DFT results

Task: estimate the PBEsol+DMFT result for tetragonal AlPd2Pt in P4/mmm (on the lattice of PtPd2In).
Answer: maximum long-time d-shell magnetic moment in the paramagnetic phase 0.035 μB, instantaneous d-shell moment (maximum over sites) 0.731 μB and quasiparticle mass renormalization 1.039

Q: What does PET-OMAD-S (machine-learned potential) give for orthorhombic PtGe2 in Pnnm (+1% biaxial strain in the (001) plane)?
A: The V/N is 17.5 Å³/atom.
When unstrained PtGe2 (Pnnm) is measured, the volume is 17.39 Å³/atom (diffraction).

Q: What does HSE06 give for Ti6RhTe2 in P-62m?
A: The computed E_gap is 0.00 eV.

Task: estimate the r²SCAN+D3(BJ) result for Li3Sb in Fm-3m.
Answer: computed E_gap 1.10 eV
In experiments on it, the band gap is 1.25 eV (β).

Q: What does HSE06 give for orthorhombic Zn4BeSe3Te2 in Imm2 (-0.5% uniaxial strain along [010])?
A: The computed E_gap is 2.26 eV.

Q: What does GGA-PBEsol give for tetragonal Cr2SrC2 in I4/mmm (-0.5% biaxial strain in the (001) plane)?
A: The V/N is 13.7 Å³/atom.

Q: What does r²SCAN give for rhombohedral In4ZnAs4S in R3m (remark: doubtful: the gap is so narrow that the bands may be inverted)?
A: The electron band mass is 0.03 m_0.

Q: What does HSE06 give for MgSnP2O8 in C2/m (-0.5% biaxial strain in the (100) plane)?
A: The computed E_gap is 4.96 eV.

Task: estimate the GFN1-xTB (tight binding) result for rhombohedral WSSe in R3m (at 2 GPa) (remark: doubtful: it relaxed to a cell whose proportions differ from the given one's by over 8%).
Answer: V/N 17.0 Å³/atom

Task: estimate the optB88-vdW result for tetragonal Al2NiCo5 in I4/mmm (remark: doubtful: it includes the strain energy of another functional's geometry).
Answer: E_mix (ref. Ni3Al and Co3Al, both Pm-3m) 0.207 meV per atom

Q: What does LDA give for hexagonal FeVSb in P6_3/mmc (remark: doubtful)?
A: The largest local magnetic moment (spin contribution) is 0.000 μB.

Task: estimate the r²SCAN result for orthorhombic AuLuOSe in Cmme.
Answer: V/N 18.2 Å³/atom

Q: What does AM05 give for orthorhombic InLaSe2 in Pmn2_1?
A: The hole effective mass mh* harmonically averaged over directions is 0.269 m_0.

Task: estimate the optB86b-vdW result for cubic Zn7Pd in Fm-3m.
Answer: formation energy per atom -0.14 eV atom⁻¹

Task: estimate the r²SCAN result for orthorhombic TaScO4 in Cmmm (remark: doubtful).
Answer: electron band mass 0.87 m_0

Task: estimate the HSE06 result for Ir2InCd in P4/mmm.
Answer: ΘD (elastic) 295.7 K